First-principles data

HSE06 gives tetragonal lead gold oxide (Pb5Au2O8) (I4/mmm) (in the Ba5Au2O8 lattice) a calculated lowest direct bandgap of 0.976 eV. PET-OMat-S (machine-learned potential) predicts that trigonal MoSi2C3 (P3m1) has a formation energy from the elements of 0.10 eV/atom. r²SCAN gives B1 ScS (uniaxial strain ∥ [001]: -1.5%) a mean atomic volume of 17.4 A^3/atom. Experiment gives unstrained ScS (Fm-3m) a volume of 17.23 Å³/atom (diffraction). PBEsol+DMFT gives orthorhombic nickel telluride (Ni2Te) (Cmcm) (+1.5% biaxial strain in (010), no Poisson relaxation) a largest long-lived d-shell local moment in the paramagnetic state of 0.176 μB, an instantaneous d-shell moment (maximum over sites) of 1.014 μB and a quasiparticle mass renormalisation of 1.606. MS-B86bl gives tetragonal CaSiAs2 (I-42d) a CBM effective mass of 0.47 m_0. LDA gives tetragonal scandium aluminum silicide (ScAl2Si) (I4/mmm) a density of states within about 0.2 eV of the Fermi energy of 0.300 states/eV per atom and a Fermi-surface average of vF of 7.336 10⁵ m/s. HSE06 predicts that tetragonal Hg2GeSiAs4 (I-4) (uniaxial strain ∥ [001]: +1%) has a mean atomic volume of 24.6 A^3/atom. WC gives tetragonal magnesium mercury sulfide (MgHg3S4) (I-42m) a CBM effective mass of 0.06 m_0. PBEsol gives monoclinic hafnium niobium titanium carbide (HfNbTi2C4) (P2/m) a bulk modulus B of 274 GPa. HISS gives orthorhombic intermetallic NbRuIrCo (Pmmm) (at a pressure of 3 GPa) (remark: without LO-TO splitting) a highest phonon wavenumber at q = 0 (without LO–TO splitting) of 249 cm-1. MACE-MPA-0 (machine-learned potential) predicts that La4AuGa (P4/mmm) has a G_Hill of 12.25 GPa, a Young's modulus (Voigt–Reuss–Hill average) of 33.21 GPa, an elastic constant C11 of 52.89 GPa, an elastic constant C12 of 36.53 GPa, an elastic constant C13 of 32.06 GPa and an elastic constant C33 of 43.35 GPa. PET-OMAD-S (machine-learned potential) predicts that rhombohedral Sb (remark: without LO-TO splitting) has a highest phonon wavenumber at q = 0 (without LO–TO splitting) of 135 cm-1. As measured, it has a highest zone-centre phonon of 150.1 cm⁻¹ (rhombohedral beta-antimony, Raman microscopy).